{"compound": "PbCdTe2", "space_group": "R3m", "method": "HSE06@PBE", "calculated band gap [eV]": 1.2}
{"compound": "ordered In0.5Ga0.25Al0.25N", "space_group": "P3m1", "method": "DFT-PBE", "elastic constant C33 [GPa]": 289.8, "elastic constant C44 [GPa]": 58.20}
{"compound": "Li2ZnSnS4", "space_group": "I-4", "method": "MACE-MPA-0 (machine-learned potential)", "bulk modulus [GPa]": 38}
{"compound": "Sr2TiSnO6", "space_group": "Fm-3m", "method": "LAK", "calculated band gap [eV]": 3.8}
{"compound": "NbTi2MoS8", "space_group": "P-6m2", "system": "in the NbW2MoS8 lattice", "method": "MS2", "calculated band gap [eV]": 0.0}
{"compound": "half-Heusler HfNiSn", "system": "[111] axis strained uniaxially by -1.5%", "method": "DFT-PBE", "remark": "without LO-TO splitting", "highest zone-center phonon [cm⁻¹]": 230}
{"compound": "1T-HfS2", "space_group": "P-3m1", "system": "(0001) in-plane biaxial strain of -1%", "method": "DFT-r2SCAN", "calculated band gap [eV]": 1.1, "experiment": "unstrained HfS2 (P-3m1): band gap 1.96 eV"}
{"compound": "CdSeMoO6", "system": "2D sheet, under an in-plane biaxial strain of +1.5%", "method": "DFT-PBEsol", "ionization energy [eV]": 8.4}
{"compound": "CaLi2", "space_group": "I4/mmm", "method": "AM05", "formation energy [eV per atom]": 0.0, "experiment": "CaLi2 (P63/mmc): formation enthalpy -8.1 kJ/mol (by solution calorimetry)"}
{"compound": "CoNiCu2", "space_group": "P4mm", "method": "RPBE", "remark": "doubtful: it includes the strain energy of another functional's geometry", "formation energy [eV per atom]": 0.1}
{"compound": "Bi3SbSeTe5", "space_group": "Pm", "system": "[100] axis strained uniaxially by -1.6%", "method": "PBE0@PBE", "calculated smallest direct gap [eV]": 1.045}
{"compound": "half-Heusler MgCuSb", "method": "PET-OMat-S (machine-learned potential)", "formation energy [eV per atom]": -0.3}